First-principles data

crystal  symmetry  system  theory  remark  result  expt.
thallium fluoride TlF  P4/nmm, No. 129  at a pressure of 2 GPa  r2SCAN+rVV10  -  lattice constant a 3.578 Å; lattice constant c 5.957 Å; density 9.727 g/cm³; mean distance to the nearest neighbour 2.414 Å; shortest distance from F to its first shell of neighbours 2.414 Å; longest distance from F to its first shell of neighbours 2.655 Å  TlF (P4/nmm) at ambient pressure: a = 3.783, c = 6.123 Å (diffraction); TlF (Pbcm) at ambient pressure: density 8.23 g/cm³ (277 K)
cadmium hafnium oxide Cd6HfO8  Fm-3m, No. 225  -  HLE16  -  mean electronic relative permittivity 4.099; long-wavelength refractive index (mean over directions) 2.025; birefringence (extraordinary less ordinary index) 0.000  -
low cristobalite (SiO2)  -  uniaxially strained by +3% along [001], zero transverse strain  HSE06  -  calculated smallest direct gap 7.358 eV; energy relative to the unstrained cell 2.075 meV/atom; uniaxial stress, positive in tension 1.486 GPa  unstrained SiO2 (P42/mnm): optical gap 8.75 eV (single crystal, 290 K, optical absorption threshold)
Li2HgSnSeTe3  Cm  -  PBEsol  without LO-TO splitting  top optical phonon 371 cm-1  -
intermetallic CaRuZn2  P4/mmm, No. 123  -  HSE06  -  energy of formation -0.08 eV/atom  -
potassium magnesium cadmium arsenide KMg2Cd2As3  R-3m, No. 166  -  mBEEF  -  hole mass (harmonic mean over directions) 0.105 m_e  -
intermetallic Ti4Ru3Cu  Pmmm, No. 47  using the Ti4Co3Cu cell parameters  PBEsol  -  density of states within about 0.2 eV of the Fermi level 0.581 states/eV per atom  -
ordered Ge0.25Si0.75  Cmcm, No. 63  (001) in-plane biaxial strain of -1.5%  PBEsol  -  energy relative to the unstrained cell 5.763 meV/atom; mean in-plane stress, positive in tension -3.023 GPa  -
intermetallic TiRh3  Pm-3m, No. 221  -  HSE06  -  volume 13.7 Å³/atom  volume 13.96 Å³/atom (diffraction)
Sc3GeSe2  Immm, No. 71  ε_[100] = -1.5%, uniaxial  PBEsol  -  volume 19.8 Å³/atom  -
calcium gallium oxide Ca3GaO  Pm-3m, No. 221  (001) in-plane biaxial strain of -0.8%  r2SCAN  -  shortest distance from Ga to its first shell of neighbours 3.349 Å  -
intermetallic NbCu2  I4/mmm, No. 139  using the NbNi2 cell parameters  vdW-DF3-opt1  -  calculated band gap 0.00 eV  -